Simulation summary

monoclinic ordered Sc0.5In0.5N (C2/m) by r2SCAN -> computed band gap 1.88 eV
orthorhombic ordered Hf0.5Ti0.5O2 (Pmmn) by PBE -> formation energy -3.11 eV per atom [experiment: Hf0.5Ti0.5O2 (orthorhombic alpha-PbO2 type, disordered, Pbcn): formation enthalpy = -3.513 eV/atom (powder, 298 K, oxide-melt solution calorimetry with tabulated oxide enthalpies)]
Ba2H3NO6 (P-62m) by PET-MAD-S 1.6 (machine-learned potential) -> volume 13.2 Å³ per atom [experiment: volume = 13.09 Å³/atom (150 K, diffraction)]
monoclinic HgMo4Pb (C2/m), under 6 GPa by PBE -> density of states at the Fermi level 0.669 states/eV per atom
monoclinic HfO6RuSr2 (C2/m), (100) biaxial strain, ε = -1% by PBE -> net magnetic moment 0.20 μB per atom
monoclinic ZrS2 (zirconium disulfide) (P2_1/c), +1.6% biaxial (010) strain at constant perpendicular cell length by PBEsol -> mean electron effective mass 0.57 electron masses
CaHgF2I2 (R-3m) by PBEsol+D3 -> computed smallest direct gap 2.450 eV
InSb (P4/nmm), on the lattice of InBi by PBE+D3(BJ) (remark: doubtful) -> density of states at the Fermi level 0.319 states/eV per atom, mean Fermi velocity 5.674 10⁵ m/s
tetragonal FeNi6Pt (P4/mmm), (110) biaxial strain, ε = +1% by LDA -> net magnetic moment 0.85 μB per atom
trigonal CdMgTe4Zn2 (P3m1) by AM05 -> computed band gap 0.80 eV
tetragonal BaO6SrZr2 (P4/mmm), (001) biaxial strain, ε = +1% by rigid-ion Morse (force field) -> volume 14.8 Å³ per atom
monoclinic C4HfNb2Ta (C2/m), (001) biaxial strain, ε = -1% by PBEsol -> lattice constant a 10.42 Å, lattice constant b 3.136 Å, lattice constant c 5.520 Å, density 11.10 g/cm³, mean distance to the nearest neighbour 2.214 Å, shortest distance from Nb to its first shell of neighbours 2.205 Å
orthorhombic ordered Sn0.3125Ge0.6875 (Pmm2) by r2SCAN -> density of states within about 0.4 eV of the Fermi level 0.041 states/eV per atom
trigonal ordered Mg0.5Zn0.5Se (P3m1) by HSE06@PBE -> computed band gap 2.47 eV
tetragonal Li2O6PTa (P4/m) by HSE06 -> computed band gap 3.36 eV
orthorhombic FeMnNi2 (Pmmm), (001) biaxial strain, ε = -1% by MEAM (force field) -> volume 11.5 Å³ per atom
W4S5Se3 (Cm), Cm order with 45% unlike pairs by GFN1-xTB (tight binding) -> volume 17.4 Å³ per atom
AgAlS2 (P3m1), +2% uniaxial strain along [1-100], other dimensions held by PBEsol -> energy relative to the unstrained cell 2.854 meV/atom, uniaxial stress, positive in tension 2.485 GPa
tetragonal Al2LuO6Y (I-42m) by PBE -> mean electron effective mass 0.67 electron masses
monoclinic Al3AsGaSb3 (Cm), (100) biaxial strain, ε = +1% by PBEsol -> hole mass (harmonic mean over directions) 0.111 m_e, energy relative to the unstrained cell 2.005 meV/atom, mean in-plane stress, positive in tension 1.184 GPa
orthorhombic ordered Hf0.75Zr0.25S2 (Amm2) by HSE06@PBE -> computed band gap 1.67 eV
ZrSe2, sheet, on the lattice of ZrS2 by LDA -> density of states within about 0.2 eV of the Fermi level 0.163 states/eV per atom
cubic BPbSc3 (Pm-3m) by PBEsol (remark: without LO-TO splitting) -> highest zone-center phonon frequency 479 cm⁻¹
MgNiO2 (C2/m) by WC+U -> net magnetic moment 0.50 μB per atom